AgAuO2 (space group P21/c) by r²SCAN => calculated electronic band gap 0.80 eV
AgS (space group C2/m) by optB86b-vdW => calculated electronic band gap 0.00 eV
CdSc2S4 (space group Fd-3m) by r²SCAN => calculated electronic band gap 1.36 eV [experiment: band gap = 2.3 eV (spinel)]
orthorhombic TlCuZrS$_{3}$ (space group Cmcm) by HSE06+D3 => calculated electronic band gap 1.46 eV
hexagonal SrZnOTe (space group P6$_{3}$mc) by HSE06 => calculated electronic band gap 2.89 eV
triclinic Li$_{7}$NbO$_{6}$ (space group P1) by HSEsol => calculated electronic band gap 5.56 eV
HgIn4Te3 (space group C2/m) by HSE06 => calculated electronic band gap 0.00 eV
tetragonal Li2SrSiTe4 (space group I-42m, #121) by an optimally tuned hybrid with spin-orbit coupling => calculated electronic band gap 1.80 eV
Gd5Te7 (space group P-1) by HSE06 => calculated electronic band gap 0.00 eV
orthorhombic KInBr$_{4}$ (space group Pnna) by HSE06+D3 => calculated electronic band gap 4.15 eV
tetragonal Pd$_{3}$Te (space group I$\bar{4}$) by r2SCAN+rVV10 => calculated electronic band gap 0.00 eV [experiment: Pd3Te (phase not stated): band gap = 0 eV (a metal, no gap)]
La3ScO6 (space group Ia-3) by HSE06 => calculated electronic band gap 3.93 eV
orthorhombic Mg$_{3}$MoN$_{4}$ (space group Pmn2$_{1}$) by r2SCANh => calculated electronic band gap 4.22 eV
monoclinic Ca$_{3}$Ga$_{2}$O$_{6}$ (space group P2$_{1}$) by HSE06 => calculated electronic band gap 4.66 eV
argutite (GeO$_{2}$) by DD-RSH-CAM with spin-orbit coupling => calculated electronic band gap 5.13 eV [experiment: band gap = 4.68 eV (rutile, 10 K, optical absorption)]
monoclinic Lu$_{2}$ZrO$_{5}$ (space group C2/c) by r²SCAN => calculated electronic band gap 4.62 eV